First-principles data

Formula & Symmetry & Case & Theory & Remark & Result & experiment \\
\hline
Zr2Ir6B (zirconium iridium boride) & No. 225 & (111) slab, 4.6 Å thin film & r2SCAN & - & E_surf 2.5 J/m2 & - \\
beta-Ga2O3 & C2/m & Ta substituting for Ga (4-fold site), 1 in 16 & SCAN+rVV10 & doubtful: the moment doesn't fit the electron count, so bands are partly filled on this k-mesh & calculated largest spacing between adjacent energy levels near the Fermi level 2.667 eV; calculated energy gap between occupied and unoccupied states 0.000 eV & undoped Ga2O3 (β, C2/m): band gap 4.85 eV (approximate) \\
Ta8Au & I4/mmm & (110) surface, 6.8 Å film & r2SCAN+SOC & - & D(E) averaged from about 0.2 eV below to about 0.2 eV above EF 1.183 states/eV per atom & - \\
ScAg2Zn & Cmcm & (110) surface, 10.2 Å film & PBEsol & - & E_surf 1.2 J/m2 & - \\
TiRh2Al & I4/mmm & neutral Ti vacancy, 32-atom cell & r2SCAN & doubtful: the result may have an error that comes from the set-up or the analysis & average nearest-neighbor outward relaxation at the defect site -0.013 Å & - \\
LiAg2NbSe4 (lithium silver niobium selenide) & No. 111 & neutral Se_{Nb} center, 32-atom cell, chemical potentials of the pure elements & r2SCAN & - & formation enthalpy 5.9 eV & - \\
ScCoCuIn & F-43m & - & PBEsol & - & D(E) averaged from about 0.2 eV below to about 0.2 eV above EF 0.769 states/eV per atom; mean Fermi speed 3.830 10⁵ m/s; spin polarization near the Fermi level -7.86 %; isotropic shear modulus μ (Hill approximation) 52.19 GPa; isotropic Young's modulus in the Voigt–Reuss–Hill (VRH) scheme 137.2 GPa; stiffness matrix element C11 164.5 GPa & - \\
intermetallic CoPt2Ni9 & No. 123 & Ga_{Pt} center, 1 in every 8 substituted & PBEsol & - & D(E) averaged from about 0.4 eV below to about 0.4 eV above EF 1.407 states/eV per atom; spin polarization near the Fermi level -56.26 %; total spin magnetic moment of the cell 31.34 μB; largest on-site spin moment 1.848 μB & - \\
Ta4Nb & I4/m & (001) surface, 8.2 Å film & HISS & - & calculated band-gap energy 0.0 eV & - \\
Sn2S3Te & No. 156 & Al_{Sn} center (next to 3 S and 3 Te), 1 in every 8 substituted & LDA & - & D(E) averaged from about 0.4 eV below to about 0.4 eV above EF 0.235 states/eV per atom & - \\
CaIrP (calcium iridium phosphide) & No. 198 & Au_{Ir} center, 1 in every 8 substituted & r2SCAN+rVV10 & - & energy of substitution 0.8 eV & - \\
GaIn4AsPSb3 & Pm & - & PBEsol & - & formation energy referenced to the R3m phases of GaIn4As2Sb3 and GaIn4P2Sb3 -0.281 meV atom⁻¹ & - \\
K3NbO2S2 & No. 42 & - & SCAN & - & me* 1.14 mₑ & - \\
intermetallic ZrTi4Ir & No. 12 & - & r2SCAN & - & E_f -0.4 eV atom⁻¹ & - \\
NiZrGeAs & No. 129 & - & PBEsol & - & mean atomic volume 16 Å3/atom & - \\
WCo4NiSi9 (tungsten cobalt nickel silicide) & No. 160 & neutral V_{Si} center (site 5 of 9), 45-atom cell, chemical potentials of the pure elements & AM05 & doubtful: it includes the strain energy of another functional's geometry & formation enthalpy 2.9 eV & - \\
HfV2MoO10 (hafnium vanadium molybdenum oxide) & No. 31 & In_{Hf} center, 1 in every 4 substituted & DD-r2SCANH & - & calculated energy gap between occupied and unoccupied states 2.826 eV; total spin magnetic moment of the cell 1 μB; largest on-site spin moment 0.545 μB & - \\
L21 TaNi2Ga & - & (110) slab, 6.3 Å thin film & r2SCAN+rVV10 & - & E_surf 2.4 J/m2 & - \\
TlCO2H & No. 52 & (001) slab, 5.8 Å thin film & GAM & - & IP 6.3 eV & - \\
A15 Mo3Ir & - & Hf_{Ir} center, 1 in every 8 substituted & SevenNet-0 (machine-learned potential) & - & energy of substitution 0.4 eV & - \\
Na2AgAsS4 & No. 82 & (100) slab, 3.5 Å thin film & r2SCAN & - & E_surf 0.2 J/m2 & - \\
potassium trichloride (KCl3) & No. 2 & I_{Cl} center (4-fold site), 1 in every 24 substituted & r2SCAN & - & a-axis lattice constant 5.479 Å; lattice parameter b 6.158 Å; cell length c 7.933 Å; average bond length at the dopant site (2 nearest neighbors) 2.566 Å; relative change in volume per atom 0.942 % & - \\
ZrPd7As2 (zirconium palladium arsenide) & No. 139 & (100) slab, 8.1 Å thin film & r2SCAN & - & average nearest-neighbour interatomic distance 2.548 Å; geometric slab thickness excluding atomic radii 6.323 Å; shortest interatomic distance 2.471 Å & - \\
SrCaCuGe2Si & Fmmm & - & HSE06 & - & D(E) averaged from about 0.4 eV below to about 0.4 eV above EF 0.158 states/eV per atom & - \\
ScBi3S6 (scandium bismuth sulfide) & No. 11 & neutral Bi_{Sc} center, 40-atom supercell & HISS & - & calculated largest spacing between adjacent energy levels near the Fermi level 1.827 eV; calculated energy gap between occupied and unoccupied states 1.827 eV & - \\
VSnS4 (vanadium tin sulfide) & No. 12 & isolated sheet, 1-layer slab & HSE06+D3(BJ) & doubtful & IP 6.7 eV & - \\
Sc2BiS (scandium bismuth sulfide) & No. 166 & - & MACE-MPA-0 (machine-learned potential) & without LO-TO splitting & ω_max(Γ) 280 cm-1 & - \\
intermetallic Co2Pt3Ni & No. 123 & Fe_{Co} center (site 1 of 3), Fe doping level: 12.5% & r2SCAN & - & D(E) averaged from about 0.4 eV below to about 0.4 eV above EF 0.876 states/eV per atom; spin polarization near the Fermi level -61.03 %; total spin magnetic moment of the cell 25.7 μB; largest on-site spin moment 3.382 μB & - \\
triclinic bismuth tantalate & - & - & HISS & - & calculated largest spacing between adjacent energy levels near the Fermi level 4.667 eV; calculated energy gap between occupied and unoccupied states 4.667 eV & band gap 3.06 eV (powder, UV-vis diffuse reflectance) \\
HCrO2 & No. 7 & - & RS-DDH & - & calculated largest spacing between adjacent energy levels near the Fermi level 4.074 eV; calculated energy gap between occupied and unoccupied states 4.074 eV; largest on-site spin moment 2.830 μB & HCrO2 (phase not stated): optical gap 3.0 eV (n-type inner layer of passive film on Cr, pH 8.5 buffer, photocurrent spectroscopy) \\
Cu2CdSiS4 & Pmn21 & C substituting for S (site 2 of 3), 1 in 16 & r2SCAN & - & a-axis lattice constant 7.430 Å; lattice parameter b 6.480 Å; cell length c 6.218 Å; average bond length at the dopant site (4 nearest neighbors) 1.959 Å; relative change in volume per atom -2.092 % & - \\
intermetallic Au3Ag4 & No. 12 & (100) slab, 12.3 Å thin film & HSE06 & - & WF 4.6 eV & - \\